Calculated properties

Te2Se [P2/c], temperature: 300 by Boltzmann equation in r2SCAN+rVV10 => Tr(κ_L)/3 at 300 K from DFT (r2SCAN) and the Boltzmann transport equation 0.91 W/m-K, lattice thermal conductivity along the least conductive direction at 300 K (BTE, r2SCAN) 0.48 W/m-K, max/min LTC anisotropy at 300 K (DFT-r2SCAN + BTE) 3.09, mean relative phonon linewidth at 300 K (BTE, r2SCAN) 2.57 %, coherence fraction κ_C/(κ_P + κ_C) at 300 K from r2SCAN BTE calculations 5.93 %
Ge2S3 [P63/mmc, hexagonal] by r2SCAN meta-GGA => minimum principal-axis plasma energy ħω_p,min 2.02 eV, ratio of the second-largest to the largest principal plasma energy 1, α_sol (flat surface) 62 %, plasmonic quality factor −ε_1/ε_2 at 1550 nm 1.91, reflectance at 1550 nm 71 %, ΔR between polarizations at 1550 nm 59 points
Nb2Ti3C3N2 [P63mc, hexagonal] by r2SCAN meta-GGA => shear modulus of elasticity 198 GPa, tensile modulus 484 GPa; vs experimental value: Nb2Ti3C3N2 (alloy, Fm-3m): Young's modulus 480 GPa (sound velocity)
BiSn2Ga [I-42d, tetragonal] by Boltzmann transport at a constant relaxation time (r2SCAN's bands fitted to HSE06's, with spin-orbit coupling) => p-type N_v*K* at 300 K and a carrier density of 10²⁰ cm⁻³ 1.3
GaInZn2Li2P4 [P-4m2, tetragonal] by r2SCAN meta-GGA => phonon mean-free-path at a normalised accumulated thermal conductivity of 0.5 at 300 K (Peierls–Boltzmann equation, r²SCAN) 177.9 nm, four-phonon contribution to the total scattering rate of heat-carrying phonons at 300 K (BTE, r2SCAN) 7.3 %
Bi4Pb3O9 [R3, rhombohedral], temperature: 300 by Boltzmann equation in PET-MAD, on a structure that the potential relaxed and DFT didn't => average phonon broadening relative to mode frequency at 300 K from the BTE with a machine-learning force field 12.79 %
Ca2Tl2O5 [Cmcm, orthorhombic] by HSE06 hybrid DFT => calculated E_g 2.16 eV
Nb5Zr [P-3m1, trigonal] by r2SCAN+rVV10 => magnetization M 0.00 μB/atom
cubic Zr2C, spin-orbit: if heavy by phonons alone in r2SCAN, at 300 K => phonon-limited electrical resistivity at 300 K (r2SCAN, including any spin-orbit correction) 20.63 uOhm cm, electron MFP at 300 K (r²SCAN, incl. SOC correction if any) 13.3 nm
wurtzite Ge0.5Si0.5 [P63mc, hexagonal] by HSE06 with spin-orbit coupling => difference between the direct and fundamental band gaps (HSE06+SOC) 0.17 eV, HSE06 energy gap without minus with spin-orbit interaction 0.07 eV
Ca6Sn2NH [Fm-3m], temperature: 600, carriers: holes, doping: 19 by r2SCAN's bands with HSE06's correction to the gap (with spin-orbit coupling) => calculated band gap in the presence of spin-orbit coupling 0.90 eV
(110) Be3CdSe4 surface [I-42m, tetragonal] by r2SCAN meta-GGA => surface energy γ 0.45 J m⁻²
NaAlSi6O(CN2)4N6 [P21] by G0W0 with the Bethe-Salpeter equation (from r2SCAN) => calculated optical gap E_opt from G_0W_0 plus the Bethe-Salpeter equation 5.63 eV, G0W0-BSE energy of the first direct exciton 5.63 eV, calculated exciton binding energy E_b accounted for in the optical band gap 1.47 eV
PbTi2Hf3B8 [P-6m2, hexagonal] by r2SCAN meta-GGA => mean atomic volume 11.1 Å³/atom
BeSrSbF [P4/nmm, tetragonal], temperature: 300 by Boltzmann equation in r2SCAN => Tr(κ_L)/3 at 300 K from DFT (r2SCAN) and the Boltzmann transport equation 6.21 W/m-K, r2SCAN phonon thermal conductivity κ_ph in the direction of poorest heat conduction at 300 K 3.56 W/m-K, κ_L,max/κ_L,min (r2SCAN, 300 K) 2.1, mean fractional phonon linewidth ⟨Γ/ω⟩ at T = 300 K from r²SCAN 1.7 %, coherence fraction κ_C/(κ_P + κ_C) at 300 K from r2SCAN BTE calculations 2.13 %
BiPtSbO6 [P312] by r2SCAN+rVV10 => volumetric mass density 8.68 g cm⁻³, energy above the convex hull of competing phases 23 meV atom⁻¹, crystal binding energy relative to isolated atoms 4.44 eV per atom